crystal	symmetry	case	theory	remark	result	experiment
B4P2AsSb	Amm2, no. 38	-	PET-OMat-S (machine-learned potential)	-	elastic-constant Debye temperature TD 679.7 K	-
ZnCuBa4	P4/mmm, no. 123	-	r²SCAN	without LO-TO splitting	highest Γ-point phonon frequency 108 cm^-1	-
HgMgS2	Pmn21, no. 31	-	HISS	-	minimum optical phonon frequency ω_min at the Γ point (imaginary modes negative) 24.48 cm^-1	-
GaAgTe2O8	C2/m, no. 12	-	MACE-MPA-0 (machine-learned potential)	-	incompressibility 36 GPa	-
Cd3S2Se	Cmc21, no. 36	-	PET-OMat-S+D3(BJ) (machine-learned potential)	-	average κL at 300 K 5.822 W/(m K); direction-averaged lattice contribution to the thermal conductivity at 300 K with every element isotopically pure 6.005 W/(m K)	-
Sn2Al3AgCa3	P-62m, no. 189	-	WC	-	heat of formation -0.5 eV atom⁻¹	-
Mo	-	+1.6% biaxial strain in the (111) plane	GGA-PBEsol	-	phonon contribution to the basal-plane electrical resistivity at 300 K 5.704 uOhm cm; phonon-limited electrical resistivity ρc at 300 K 5.633 uOhm cm; total EPC strength λ 0.439; electron mean free path at 300 K 12.17 nm	unstrained Mo (Im-3m): resistivity 5.3 μΩ cm (295 K), electron–phonon coupling constant 0.41 (by McMillan's formula, inverted McMillan formula from Tc and the Debye temperature)
AlGa2BN4	P-42m, no. 111	-	HSE	-	heat of formation -0.7 eV atom⁻¹	-
Ru3Nb2Ca	P4/mmm, no. 123	-	rev-vdW-DF2	-	calculated bandgap energy 0.0 eV	-
GaKO2	P-3m1, no. 164	-	GGA-PBEsol	-	incompressibility 116 GPa	-
MgSnHg2S4	Cm	-	HSE	-	mean atomic volume 24 A^3/atom	-
AuRb2I	P4/mmm, no. 123	on the lattice of Rb2AuBr	HSE12s	-	calculated min. direct gap 2.752 eV	-
SnHgS	Pmn21, no. 31	-	GGA-PBEsol	-	heat of formation -0.3 eV atom⁻¹	-
SnBiO2Cl	I4mm	on the lattice of SnBiO2Br	LDA (VWN)	-	calculated min. direct gap 1.749 eV	-
Ge6S5Se	C2/m, no. 12	-	r²SCAN	-	heat of formation -0.2 eV atom⁻¹	-
CuBa3N2O	P4/mmm, no. 123	-	GGA-PBEsol	-	incompressibility 70 GPa	-
ZnMnS2	P-4m2, no. 115	-	HSE	-	maximum local spin moment 4.345 μB	-
Ag4Zn2Si2Se3S5	P1	-	r²SCAN	-	mean atomic volume 22 A^3/atom	-
Al2CuSi	P63/mmc, no. 194	-	WC	-	heat of formation 0.1 eV atom⁻¹	-
ZnSnSe2	P63mc, no. 186	-	rVV10	-	calculated bandgap energy 0.5 eV	-
MgK2SiTe4	I-4, no. 82	-	HSE	-	mean atomic volume 37 A^3/atom	-
TiYN	P4/nmm, no. 129	-	RPA@r²SCAN	-	heat of formation -1.2 eV atom⁻¹	-
PtCo3Si4	R3, no. 146	-	GGA-PBEsol	without LO-TO splitting	highest Γ-point phonon frequency 404 cm^-1	-
BaPbHf2O6	Cm	-	GGA-PBEsol	-	highest Γ-point phonon frequency of the simulation cell 620.6 cm^-1	-